DFT results

Compound, Symmetry, experiment, Method, Result
nickel, #139, "Ni (Fm-3m): plasma energy = 4.88 eV (Drude fit by eye to infrared optical constants), product of resistivity and mean free path = 18.3 10⁻¹⁶ Ω m² (film, 295 K, by Fuchs' model, Fuchs-Sondheimer fit of resistivity against thickness)", r2SCAN, plasma energy 7.78 eV; RMS Fermi velocity 4.93 ×10⁵ m/s; product of resistivity and mean free path 4.54 ×10⁻¹⁶ Ω m²; minimum plasma energy ħω_p 7.46 eV; Drude plasma energy (maximum over directions) 8.39 eV; ρ × λ (best axis) 3.50 ×10⁻¹⁶ Ω m²
SrGe2O5, P-1, -, r2SCAN, effective mass of electrons at an angle of 23° to the crystallographic b axis 0.34 m_0; electron m* at 15° relative to the a–b plane normal 0.34 m_0; effective mass of conduction electrons along a direction inclined 23° to the reciprocal lattice vector a* 0.39 m_0
FrIF2, #166, -, r2SCAN, NN I–F separation 2.10 angstrom; NN Fr–F separation 3.11 angstrom
PbY2O5, #55, -, r2SCAN, cell volume per atom 12.4 Å^3/atom